With LDA, we obtain for ZnCu2AgSc4 in R-3m an average volume per atom of 17 A^3/atom.
When MgTe (F-43m) is measured, the band gap is 3.6 eV. Calculations on NiAs-type MgTe in P63/mmc with LDA yield a calculated energy gap of 0.7 eV.
Calculations on In3Ti2Hf3 in Immm with PBEsol yield an incompressibility of 113 GPa.
With HSE06, we obtain for Mg4RhPd2Ag in R-3m a calculated energy gap of 0.0 eV.
Calculations on GdCa3NP2 in Immm with r2SCAN yield a largest local spin magnetic moment μ_spin of 6.766 μB.
Calculations on Co7Zr in P-6m2 with MACE-MPA-0 (machine-learned potential) yield an average volume per atom of 12 A^3/atom.
With HSE06, we obtain for AgK2Cs3Sb2 in R-3m (biaxial ε_∥ = -3.6%, (10-10) plane) a calculated smallest direct gap of 2.001 eV, a strain energy of 12.26 meV/atom and a ⟨σ_∥⟩ (tension positive) of -1.348 GPa.
Calculations on In2Te3 in Fdd2 with MS0 yield a density of states within about 0.2 eV of the Fermi energy of 0.199 states/eV per atom.
Calculations on C18H12N4 in P-1 (biaxial ε_∥ = +3%, (001) plane) with rVV10 (remark: doubtful) yield an orientationally averaged effective hole mass (harmonic average) of 0.898 m_e.
With CHGNet 0.3.0 (machine-learned potential), we obtain for MnIn2AlO6 in R3 (remark: without LO-TO splitting) a highest phonon wavenumber at q = 0 (without LO–TO splitting) of 615 cm⁻¹.
Calculations on Na2BaMnP2O8 in P-3m1 with PBEsol+DMFT yield a highest long-lived on-site d-electron moment in the paramagnetic (PM) phase of 4.853 μB and a largest instantaneous d-electron local moment of 4.868 μB.
With r2SCAN+rVV10, we obtain for IrCo3Ge4 in C2/m an average volume per atom of 14 A^3/atom.
Calculations on Ni5IrTaTi in Pmm2 with r2SCAN yield a maximum distance from Ir to its first-shell neighbors of 2.644 Å.
With MACE-MPA-0 (machine-learned potential), we obtain for NiZnCe2N in P4/mmm (remark: without LO-TO splitting) a highest phonon wavenumber at q = 0 (without LO–TO splitting) of 473 cm⁻¹.
Calculations on ZnSnEu3Te5 in R3m (biaxial ε_∥ = +1.5%, (0001) plane) with PBEsol yield a (0001) out-of-plane strain of -1.570 %.
Calculations on SnAg2MgSe4 in I-4 with PBEsol yield a ΔE_f of -0.5 eV/atom.